Calculated properties

pyrite-type silicon diphosphide (space group Pa3̄, no. 205) | r2SCAN+D3 | volume per atom: 15.4 Å³/atom; vs experiment: volume 15.36 Å³/atom (diffraction)
tetragonal manganese silicide (Mn₁₅Si₂₆) (space group I4̄2d, no. 122) | revPBE+D3 | volume per atom: 11.4 Å³/atom; vs experiment: volume 12.18 Å³/atom (diffraction)
cohenite (iron carbide) | vdW-DF-cx | volume per atom: 9.1 Å³/atom; vs experiment: volume 9.66 Å³/atom (20 K, diffraction)
orthorhombic Zn₄Si₂O₇(OH)₂·H₂O (space group Imm2, no. 44) | SCAN | volume per atom: 11.4 Å³/atom; vs experiment: volume 11.48 Å³/atom (diffraction)
triclinic KSbSe₂ (space group P1̄, no. 2) | PBE+D3 | volume per atom: 29.7 Å³/atom; vs experiment: volume 30.48 Å³/atom (diffraction)
cubic Laves phase LuAl2 (space group Fd-3m) | r2SCAN+D3 | volume per atom: 18.7 Å³/atom
Sr2SnS3F2 (space group Pnma) | revPBE | volume per atom: 22.6 Å³/atom; vs experiment: volume 20.79 Å³/atom (diffraction)
monoclinic tantalum trichloride (TaCl₃) (space group C2/m, no. 12) | GGA-PBE | volume per atom: 27.4 Å³/atom; vs experiment: TaCl3 (Fd-3m): volume 41.17 Å³/atom (diffraction)
tetragonal lanthanum cobalt germanide (LaCoGe₃) (space group I4mm, no. 107) | PBE0 | volume per atom: 18.3 Å³/atom; vs experiment: volume 18.67 Å³/atom (diffraction)
rhombohedral lithium calcium osmium oxide (LiCa₃OsO₆) (space group R3̄c, no. 167) | vdW-DF2 | volume per atom: 13.0 Å³/atom; vs experiment: volume 12.17 Å³/atom (290 K, diffraction)
V (space group Im-3m) | vdW-DF2 | volume per atom: 14.1 Å³/atom; vs experiment: volume 13.88 Å³/atom (diffraction)
calciotantite (CaTa₄O₁₁) | PBE0 | volume per atom: 12.8 Å³/atom; vs experiment: volume 12.81 Å³/atom (diffraction)
tetragonal Mn2Sb (space group P4/nmm) | revPBE | volume per atom: 17.2 Å³/atom; vs experiment: volume 18.17 Å³/atom (diffraction)
cubic intermetallic NdIr₂ (space group Fd3̄m, no. 227) | SCAN | volume per atom: 18.2 Å³/atom; vs experiment: volume 18.33 Å³/atom (diffraction)
A15 niobium-tin (space group Pm3̄n, no. 223) | RPBE | volume per atom: 19.1 Å³/atom; vs experiment: volume 18.42 Å³/atom (diffraction)
monoclinic HfO2 (space group P21/c) | PET-OMat (a learned potential that was trained on PBE), at its own relaxed structure and not DFT's | volume per atom: 11.7 Å³/atom; vs experiment: volume 11.53 Å³/atom (diffraction)
hexagonal zirconium trichloride (ZrCl₃) (space group P6₃/mcm, no. 193) | GGA-PBE | volume per atom: 34.7 Å³/atom; vs experiment: ZrCl3 (C2/m): volume 40.84 Å³/atom (diffraction)
zincblende indium antimonide | revPBE+D3 | volume per atom: 34.6 Å³/atom; vs experiment: volume 33.98 Å³/atom (diffraction)
MnGeP2 (space group I-42d) | GGA-PBEsol | volume per atom: 19.3 Å³/atom
orthorhombic calcium bromide | vdW-DF3-opt2 | volume per atom: 31.8 Å³/atom; vs experiment: volume 32.74 Å³/atom (diffraction)
monoclinic potassium chlorate | SCAN | volume per atom: 16.7 Å³/atom; vs experiment: volume 17.05 Å³/atom (diffraction)
C1b MnNiSb | r²SCAN | volume per atom: 17.1 Å³/atom; vs experiment: volume 17.29 Å³/atom (diffraction)
cubic strontium hexaboride (SrB₆) (space group Pm3̄m, no. 221) | B3LYP | volume per atom: 10.6 Å³/atom
alpha-BaZn₂As₂ | GGA-PBE | volume per atom: 23.7 Å³/atom; vs experiment: volume 23.19 Å³/atom (diffraction)
tetragonal thorium silicide (Th₃Si₂) (space group P4/mbm, no. 127) | HSE06+D3 | volume per atom: 24.4 Å³/atom; vs experiment: volume 25.50 Å³/atom (diffraction)
rock-salt KCl (space group Fm-3m) | r²SCAN | volume per atom: 31.1 Å³/atom; vs experiment: volume 31.08 Å³/atom (298 K, diffraction)
tetragonal pentaniobium trisilicide (Nb₅Si₃) (space group I4/mcm, no. 140) | revTPSS | volume per atom: 15.9 Å³/atom; vs experiment: volume 16.03 Å³/atom (diffraction)
orthorhombic intermetallic YGa (space group Cmcm, no. 63) | vdW-DF2 | volume per atom: 25.5 Å³/atom; vs experiment: volume 23.79 Å³/atom (diffraction)
orthorhombic Gd₄GaSbS₉ (space group Aea2, no. 41) | BLYP | volume per atom: 24.5 Å³/atom; vs experiment: volume 22.16 Å³/atom (293 K, diffraction)
cubic rubidium (Rb) (space group Im3̄m, no. 229) | MS2 | volume per atom: 89.7 Å³/atom; vs experiment: volume 88.70 Å³/atom (90 K, diffraction)
rocksalt vanadium nitride | MACE-MPA-0 (a learned potential that was trained on PBE), at its own relaxed structure and not DFT's | volume per atom: 8.4 Å³/atom; vs experiment: volume 8.82 Å³/atom (293 K, diffraction)
monoclinic nickel diphosphide | r²SCAN | volume per atom: 14.7 Å³/atom; vs experiment: volume 14.50 Å³/atom (diffraction)